Calculated properties

## Al2NP (Pmn21)
PET-OMat-S (machine-learned potential) results
bulk modulus: 110 GPa

## half-Heusler SnPdZr
MACE-MPA-0+D3(BJ) (machine-learned potential) results
bulk modulus: 129 GPa

## tetragonal ordered Si₀.₅Ge₀.₅O₂ (I4̄m2)
DFT-PBE results
bulk modulus: 200 GPa

## monoclinic ordered Sn₀.₂₅Ge₀.₁₂₅Si₀.₆₂₅ (Cm)
MACE-MPA-0 (machine-learned potential) results
bulk modulus: 68 GPa

## rhombohedral ZnSiN₂ (R3̄m)
PET-OMAD-S+D3(BJ) (machine-learned potential) results
bulk modulus: 265 GPa

## trigonal In₂CS (P3m1)
PET-OMAD-S (machine-learned potential) results
bulk modulus: 69 GPa

## tetragonal CuNiAl (I4mm)
MACE-MPA-0 (machine-learned potential) results
bulk modulus: 145 GPa

## In2Ga2AsSb3 (Cm)
DFT-PBEsol results
bulk modulus: 50 GPa

## cubic AlSb (Pa3̄)
DFT-PBEsol results
bulk modulus: 54 GPa
experiment: AlSb (F-43m): bulk modulus 58.2 GPa

## Ga2NP (P3m1)
DFT-PBEsol results
bulk modulus: 112 GPa

## AcN (P63mc)
MACE-MPA-0 (machine-learned potential) results
bulk modulus: 57 GPa

## tetragonal Cu₃Co₃OsNb (P4̄m2)
SevenNet-l3i5 (machine-learned potential) results
bulk modulus: 189 GPa

## TiTaFe2 (Fm-3m)
SevenNet-l3i5 (machine-learned potential) results
bulk modulus: 204 GPa

## rhombohedral ordered Si₀.₅Sn₀.₅ (R3̄m)
GFN1-xTB (tight binding) results
bulk modulus: 69 GPa

## monoclinic SnPdAuAg (Pm)
PET-OMat-S (machine-learned potential) results
bulk modulus: 97 GPa

## cubic Sr₃SbCl₃ (Pm3̄m)
PET-OMat-S+D3(BJ) (machine-learned potential) results
bulk modulus: 29 GPa

## cubic GaCd₃N (Pm3̄m)
RPBE results
bulk modulus: 56 GPa

## monoclinic ordered Hf₀.₅Ti₀.₅B (P2₁/m)
PET-OMat-S (machine-learned potential) results
bulk modulus: 185 GPa

## tetragonal Na₂SbNbO₆ (P4/mmm)
MACE-MPA-0 (machine-learned potential) results
bulk modulus: 165 GPa

## cubic HfSrO₃ (Pm3̄m)
DFT-PBE results
bulk modulus: 164 GPa

## orthorhombic WZrN₂ (Imm2)
PET-OMat-S (machine-learned potential) results
bulk modulus: 291 GPa

## hexagonal WP (P6̄m2)
PET-OMAD-S (machine-learned potential) results
bulk modulus: 244 GPa

## monoclinic In₄ScYN₆ (Cm)
PET-OMAD-S (machine-learned potential) results
bulk modulus: 128 GPa

## PbZnSe2 (R-3m)
PET-MAD-S 1.6 (machine-learned potential) results
bulk modulus: 62 GPa

## AuCu3Sn4 (C2)
PET-MAD-S 1.6 (machine-learned potential) results
bulk modulus: 84 GPa

## orthorhombic SnZnMgO₄ (Imma)
SevenNet-l3i5 (machine-learned potential) results
bulk modulus: 139 GPa

## Ti3CN2 (Immm)
PET-OMat-S (machine-learned potential) results
bulk modulus: 255 GPa

## dhcp Al, P63/mmc starting geometry
SevenNet-l3i5 (machine-learned potential) results
bulk modulus: 75 GPa
experiment: Al (Fm-3m): bulk modulus 75 GPa (293 K)

## monoclinic Ti₂HfN₃ (C2/c)
PET-OMat-S (machine-learned potential) results
bulk modulus: 254 GPa

## rhombohedral NbLiO₃ (R3c)
WC results
bulk modulus: 115 GPa
experiment: bulk modulus 117.38 GPa (trigonal, single crystal, 298 K, Hill average of single-crystal constants, adiabatic, ultrasonic pulse)

## cubic CuCoMo₆ (Pm3̄)
MACE-MPA-0 (machine-learned potential) results
bulk modulus: 263 GPa

## Li2MgPb (P63/mmc)
PET-MAD-S 1.6 (machine-learned potential) results
bulk modulus: 29 GPa